Computed values

Compound  Symmetry  Case  experimental value  Theory  Remark  Result
Mg4VN4  P-43m  -  -  PBEsol  -  average DOS within approximately ±0.2 eV of the Fermi level 0.324 states/eV per atom; spin polarization P close to the Fermi level 99.39 %; Hill shear modulus 78.45 GPa; polycrystalline Young's modulus (Hill) 196.7 GPa; c11 248.2 GPa; c12 75.65 GPa
WMo3S8  P-6m2  +0.5% biaxial strain in the (0001) plane  -  PBE0@PBE  -  calculated energy band gap 1.90 eV
ordered Ga0.5Al1.5S3  R3  ε_biax = -0.8% in the (0001) plane  -  PBE  -  static εr 18.2
MnNi2Si  Fm-3m  -  -  PBEsol  -  net magnetic moment μ 0.93 Bohr magnetons per atom
RbNiF3  Pm-3m  -  -  LAK  -  maximum local spin moment 1.739 Bohr magnetons
Cs4O6TeW  P3  -  -  LDA  -  static εr 7.5
SrBaMg4Sb4  P2/m  -  -  PBEsol  -  ΔEf -0.77 eV/atom
Mo2W  Fmmm  uniaxially strained by +1.5% along [001]  -  EAM (force field)  -  E(ε) − E(0) 3.777 meV/atom; uniaxial stress (tension positive) 5.138 GPa
AsGaInP  R3m  at the lattice parameters of InGaPSb  -  HSE06  -  calculated minimum direct band gap 0.167 eV
BiCl3  -  2D sheet, at the lattice parameters of YCl3  -  PBE  -  valence band maximum below the vacuum level 7.75 eV
Bi2Th  P4/nmm  P = 1 GPa  -  PBEsol  -  lowest ω_opt(Γ) (< 0 if imaginary) 41.00 cm⁻¹
FSbSe2  P42/mmc  -  -  PBEsol  -  cell volume per atom 32.1 Å3/atom
semi-Heusler CuMnSb  -  at the lattice parameters of MnPtSb  unstrained CuMnSb (F-43m): bulk modulus = 58.2 GPa (powder, synchrotron XRD in a diamond anvil cell)  PBEsol  -  incompressibility 60 GPa
AlO4Ti2  Fd-3m  P = 9 GPa  -  PBEsol  -  cell volume per atom 9.7 Å3/atom
Pb2ZrTiO6  Pmm2  +1.5% biaxial strain in the (010) plane, other dimensions held  -  PBEsol  -  E(ε) − E(0) 3.989 meV/atom; mean in-plane stress σ∥ (positive = tensile) 3.426 GPa
InFeO3  R-3c  on the lattice of InAlO3  -  LDA  -  net magnetic moment μ 0.37 Bohr magnetons per atom
AlGaLa2O6  R-3  P = 15 GPa  -  PBEsol  -  calculated energy band gap 4.26 eV
In3P2Sb  P3m1  -  -  r2SCAN  -  incompressibility 56 GPa
spinel N4Sn3  -  -  bulk modulus = 158 GPa (powder, high-pressure X-ray diffraction in argon)  LDA  -  incompressibility 181 GPa
Ge5SSe2Te2  Cm  ε_biax = -3% in the (001) plane  -  PBEsol  -  calculated energy band gap 0.00 eV
InGaS2  P4/mmm  -  -  PBEsol  -  cell volume per atom 19.7 Å3/atom
O6SnSr2Ti  P4/mbm  -  -  PBE0  -  calculated energy band gap 4.32 eV
ordered BaSe0.5S0.5  P4/mmm  ε_biax = +3.6% in the (001) plane  -  r2SCAN  without LO-TO splitting  highest Γ-point phonon frequency 162 cm⁻¹
rhombohedral Al4C3  R-3m  +3% biaxial strain in the (0001) plane  -  PBEsol  -  static εr 19.8
ScAlO3  C2/m  +0.75% biaxial strain in the (001) plane  -  LDA  -  calculated minimum direct band gap 4.029 eV
ordered Ta0.5Nb0.5C  P-6m2  -  -  SCAN  -  average DOS within approximately ±0.2 eV of the Fermi level 0.410 states/eV per atom; mean Fermi speed 6.503 10⁵ m/s
beta-SnTe  -  ε_biax = -1% in the (001) plane  unstrained SnTe (Fm-3m): volume = 31.11 Å³/atom (diffraction)  MACE-MPA-0 (machine-learned potential)  -  cell volume per atom 32.1 Å3/atom
ordered WSe0.5Te1.5  P-3m1  -  -  r2SCAN+D3(BJ)  -  cell volume per atom 24.2 Å3/atom
MgO2Sn  P4mm  at the lattice parameters of CdSnO2  -  PBE+D3(BJ)  -  mean NN distance 2.076 angstrom; average distance from the Mg site to its 4 nearest neighbors 2.024 angstrom
WVSe2Te2  -  sheet  -  PBEsol  doubtful  work function φ 4.66 eV
Br2CaH12O6  P321  uniaxially strained by -1% along [0001]  -  PBEsol  -  lowest ω_opt(Γ) (< 0 if imaginary) 62.83 cm⁻¹; mean electronic dielectric constant ε∞ 2.760; long-wavelength index of refraction (isotropic average) 1.661; refractive index difference ne − no -0.051
ordered Mg0.75Zn0.25O  Pm-3m  P = 5 GPa  -  PBE+D4  -  calculated energy band gap 2.20 eV